DFT results

crystal & space group & case & method & remark & result & experiment \\
\hline
PdAuIn2 & P4/mmm & - & GGA-PBEsol & - & electronic density of states near the Fermi level (within about 0.2 eV) 0.267 states/eV per atom; average Fermi velocity 10.41 10⁵ m/s & - \\
CoMn$_{3}$ & Pmmm, orthorhombic & - & RPA@PBEsol & doubtful: it includes the strain energy of another functional's geometry & formation energy from the elements 0.09 eV per atom & - \\
ZnInYLa & F$\bar{4}$3m, cubic & - & PET-OMat-S (machine-learned potential) & - & formation energy from the elements -0.42 eV per atom & - \\
BaTiF6 & Fm-3m & - & LDA & - & minimum optical phonon frequency ω$_{min}$ at the Γ point (imaginary modes negative) -45.72 cm^-1 & - \\
cubic AlP & - & +3.6% uniaxial strain along [111] & LC-ωPBE & - & computed direct gap E$_{g}$,dir 8.525 eV & unstrained AlP (F-43m): smallest direct gap 3.62 eV (experimental value from Madelung's handbook) \\
CrB-type NbB & - & - & PET-OMAD-S (machine-learned potential) & - & volume per atom 11.2 Å^3/atom & volume 11.39 Å³/atom (diffraction) \\
AgLaY & Cmcm & - & PET-MAD-S 1.6 (machine-learned potential) & - & isotropic shear modulus μ (Hill approximation) 16.83 GPa; Young's modulus (Voigt–Reuss–Hill average) 43.98 GPa; Poisson's ratio (Hill) 0.307; longitudinal wave velocity of the polycrystalline aggregate 3.047 km/s; polycrystalline transverse sound velocity 1.609 km/s; θ$_{D}$^el 175.2 K & - \\
Pt & Fm$\bar{3}$m, cubic & +2.25% biaxial strain in the (111) plane, other dimensions held & MGGAC & - & (ρλ)_ab 4.452 10⁻¹⁶ Ω m²; ρ$_{0}$ × λ (∥ c) 3.568 10⁻¹⁶ Ω m² & - \\
VNbY$_{2}$O$_{8}$ & I$\bar{4}$m2, tetragonal & - & r2SCAN+rVV10 & doubtful: it includes the strain energy of another functional's geometry & formation energy from the elements -3.33 eV per atom & - \\
YBa$_{2}$SbO$_{6}$ & R$\bar{3}$, rhombohedral & on the lattice of Ba2BiSbO6 & GGA-PBEsol & - & mean NN distance 2.234 angstrom; average Y-site bond length (6 nearest neighbors) 2.250 angstrom & - \\
BiAlO$_{3}$ & C2/m, monoclinic & +2% biaxial strain in the (001) plane, other dimensions held & SevenNet-0 (machine-learned potential) & - & minimum optical phonon frequency ω$_{min}$ at the Γ point (imaginary modes negative) 62.70 cm^-1 & - \\
SnCu$_{2}$MgTe$_{4}$ & I$\bar{4}$2m, tetragonal & - & GGA-PBEsol & - & calculated density 5.518 g/cm^3; mean NN distance 2.617 angstrom; lattice parameter along the a axis 6.189 angstrom; unit-cell edge length c 12.27 angstrom; average Sn-site bond length (4 nearest neighbors) 2.800 angstrom & - \\